First-principles data

According to HSE06, ordered Cs$_{0.5}$K$_{0.5}$S (space group Imm2, No. 44) has a calculated band gap of 2.8 eV. According to PBEsol, a thin film exposing the (100) face of HfCuSi$_{2}$ (thickness ~7 Å, Au replacing the outermost Cu atoms) has a calculated band gap of 0.0 eV. At the PBEsol level, the (010) surface of Cd2HgSSe2 (space group Cmc21) (11.0 Å film) shows a calculated band gap of 0.9 eV. According to HSE12s, Zr$_{6}$Co$_{4}$AgAu (space group I4/mmm, No. 139) has a calculated band gap of 0.0 eV. At the LDA level, the (110) face of beta-zinc molybdate (thickness t = 3.6 Å) shows a calculated band gap of 3.2 eV. In the lab, ZnMoO4 (P2/c) shows an optical gap of 3.17 eV (at an unstated temperature, by optical absorption, on a powder of microcrystals). According to HSE06, orthorhombic CsPbCl3 (space group Pnma) has a calculated band gap of 4.3 eV. According to r2SCAN, HfCdGa$_{2}$ (space group C2/m, No. 12) has a calculated band gap of 0.0 eV. At the GW (G0W0 from r2SCAN) level, SrSnS$_{2}$ (space group Pmn2$_{1}$, No. 31) shows a calculated band gap of 1.0 eV. At the HISS+SOC level, RaAgSF (space group P4/nmm, No. 129) shows a calculated band gap of 2.7 eV. At the PBEsol level, the (100) face of BaRu$_{2}$BP (space group I4mm, No. 107) (thickness t = 4.0 Å) shows a calculated band gap of 0.0 eV. According to r2SCAN+D3(BJ), CuBiSeTe (space group R$\bar{3}$m, No. 166) has a calculated band gap of 0.6 eV. According to HSE06, the (100) face of Cs$_{2}$Rb$_{2}$OAt$_{2}$ (space group I4/mmm, No. 139) (thickness t = 11.3 Å) has a calculated band gap of 2.0 eV.